Calculated properties

DFT (LDA) gives ZrSiS (space group P4/nmm) (-0.5% biaxial strain in the (001) plane) a lattice parameter a of 3.474 angstrom, a c of 8.008 angstrom, a density ρ of 5.201 g/cm^3, an average nearest-neighbour interatomic distance of 2.558 angstrom, a smallest first-neighbour distance of sulfur of 2.608 angstrom and a maximum first-shell bond length around sulfur of 2.799 angstrom. Measurements on unstrained ZrSiS (P4/nmm) find a = 3.544, c = 8.055 Å (diffraction). Measurements on unstrained ZrSiS (tetragonal, P4/nmm) find a density of 4.96 g/cm³ (calculated from X-ray cell).
DFT (LDA) predicts that zinc blende SiGe has a lattice parameter a of 5.496 angstrom, a density ρ of 4.030 g/cm^3, an average nearest-neighbour interatomic distance of 2.380 angstrom, a smallest first-neighbour distance of silicon of 2.380 angstrom and a maximum first-shell bond length around silicon of 2.380 angstrom.
DFT-PBE predicts that ScIn₂GaN₄ (space group P3m1, #156) (biaxial ε∥ = -1.2%, (0001) plane) has a lattice parameter a of 3.435 angstrom, a c of 11.30 angstrom, a density ρ of 5.758 g/cm^3, an average nearest-neighbour interatomic distance of 2.067 angstrom, a smallest first-neighbour distance of nitrogen of 1.952 angstrom and a maximum first-shell bond length around nitrogen of 2.206 angstrom.
DFT-PBEsol predicts that MnCoNi₆ (space group P4/mmm, #123) has a lattice parameter a of 3.486 angstrom, a c of 7.007 angstrom, a density ρ of 9.091 g/cm^3 and an average nearest-neighbour interatomic distance of 2.449 angstrom.